compound	space group	case	functional	remark	calculated band gap Eg [eV]	measured
Li2AgSc	Fm-3m, no. 225	-	DFT (PBEsol)	-	0.0	-
SiSn	P-3m1	+2% uniaxial strain along [11-20], other dimensions held	evGW@r2SCAN	doubtful	0.6	-
Ti2Hf3S5Se5	Cm, no. 8	biaxially strained by -3% in the (010) plane, cell otherwise fixed	r2SCAN+SOC	-	0.0	-
In9Al3O2	P-3m1	-	r2SCAN meta-GGA	-	0.0	-
ZnCdCs4Ge2	C2/m, no. 12	lattice fixed to that of Cs4CdZnPb2	PBEsol+D3(BJ)	-	0.0	-
Al5Cu4	P-1, no. 2	-	HSE12s+SOC	-	0.0	-
Mo3WN4	C2/m, no. 12	-	r2SCAN+rVV10	-	0.0	-
Se	C2221, no. 20	+1% [100] uniaxial strain, lateral dimensions fixed	CAM-B3LYP	-	4.4	unstrained Se (hexagonal selenium, P3121): band gap 1.8 eV (quoted experimental value)
InY5N6	P2/m, no. 10	-	HSEsol	-	1.6	-
AlZr2O5	Cmcm, no. 63	-	HSE06 hybrid DFT	-	0.0	-
Sn2Hf6As	P-62m, no. 189	-	r2SCAN meta-GGA	-	0.0	-
Au3AsS3Te	R3m	on the lattice of Ag3AsS3Te	r2SCAN meta-GGA	-	0.4	-
HgMg2SSe2	Cmc21, no. 36	-	DFT-LDA	-	1.6	-
C4H12Cl2PtS2	P21/c, no. 14	under 1.5 GPa pressure	rVV10	-	2.3	-
Pt3Hf2SSe9	Cm, no. 8	-	rev-vdW-DF2	-	0.3	-
MnScCsI6	P312, no. 149	-1.5% (0001) biaxial strain	B1WC	-	3.1	-
Al3PO7	R3m, no. 160	-	DD-r2SCANH	-	9.5	-
MoTaN2	Pmm2, no. 25	Pmm2 chemical order, 50% hetero-pairs	BEEF-vdW	-	0.0	-
CdPb3S4	Amm2, no. 38	-	B1WC	-	1.2	-
Ag6AsPO8	R3, no. 146	-1.5% (10-10) biaxial strain	MS-PBEl	-	0.4	-
BeSe2	Pa-3, no. 205	under 2 GPa pressure	rMS-RPBEl	-	1.0	-
PdSn3P4	Pmm2	-	DFT (PBEsol)	-	0.0	-
AgCaCl6	R-3m, no. 166	lattice fixed to that of BaAgCl6	r2SCAN meta-GGA	-	0.0	-
SnTl4Se8	R3m, no. 160	-1.5% uniaxial strain parallel to [0001]	DFT (PBEsol)	-	0.0	-
C4Br4S3	P-1, no. 2	under 3 GPa pressure	HSE06+D3	-	2.3	-
Zn12Fe	Im-3, no. 204	-	HSE12s	-	0.0	-
Rh6PdCu	C2/m	-	HSE06 hybrid DFT	-	0.0	-
Cs2PbF2Br4	C2/m	-	r2SCAN meta-GGA	-	1.4	-
Cu4AuCa2As3	P-4m2, no. 115	+2.4% (001) biaxial strain	HSE06 hybrid DFT	-	0.0	-
AlScLa2O6	R-3, no. 148	-	HSE06 hybrid DFT	-	6.2	-
SbNbO4	C2/c	-	r2SCAN meta-GGA	-	2.3	SbNbO4 (Pna21): band gap 3.1 eV (powder, diffuse reflectance)
Al4GaNAs4	Imm2, no. 44	-	DFT (PBEsol)	-	0.0	-